DFT results

DFT-PBEsol run on MgCd₃S₃Se [Cm, no. 8] (remark: doubtful) finished: εs = 9.0
B1WC run on MgO2 [Pa-3] finished: theoretical band gap Eg = 5.87 eV; vs lab value: MgO2 (Pa-3): optical gap = 4.41 eV (nanostructure, UV-Vis absorption)
DFT-r2SCAN run on As₂SiO₅ [Cmc2₁, no. 36] finished: directionally averaged hole effective mass (harmonic mean) = 3.929 m_0
PET-OMat-S (machine-learned potential) run on CdMg3O4 [R3m] finished: wavenumber of the lowest-lying optical phonon at the Brillouin zone centre (negative if imaginary) = 63.24 cm^-1
PET-OMAD-S (machine-learned potential) run on Ga3AlP2Sb2 [Cmm2] finished: Debye temperature from elastic wave velocities = 308.4 K
DFT-PBEsol run on ScPdCoIn [F-43m] finished: enthalpy of formation = -0.52 eV atom⁻¹
vdW-DF2 run on Ag2CdSnSe4 [I-42m] finished: cell volume per atom = 31.7 Å3/atom
HISS run on Ga₄Si [I4/m, no. 87] finished: mean density of states in a window of roughly ±0.2 eV centred on EF = 0.346 states/eV per atom
DFT-r2SCAN run on Bi₂Se₅ [Fdd2, no. 43] (remark: without LO-TO splitting) finished: highest Γ-point phonon frequency = 244 cm^-1
DFT-PBEsol run on ZrCdAg₂ [I4̄m2, no. 119] finished: bulk modulus B0 = 116 GPa
rMS-RPBEl run on Pd₂AgZn [P4/mmm, no. 123] (remark: doubtful) finished: average Fermi velocity = 9.640 10⁵ m/s
QSGW run on Ba₂AlNbO₆ [Fm3̄m, no. 225], in the Ba₂AlBiO₆ lattice finished: theoretical band gap Eg = 5.57 eV